Benchmark for GdPb3 (Pm-3m)

Volume. Calculations give 29.63 Å³/atom with GGA-PBE, 28.8 Å³/atom with r²SCAN and 28.19 Å³/atom with r2SCAN+rVV10. Experiment gives 28.13 Å³/atom (diffraction).

Formation energy. Calculations give -0.402 eV/atom with r2SCAN+rVV10, -0.338 eV/atom with GGA-PBE and -0.383 eV/atom with r²SCAN. In the lab it is -180 kJ/mol, or -0.4664 eV/atom (formation enthalpy, powder, direct calorimetry).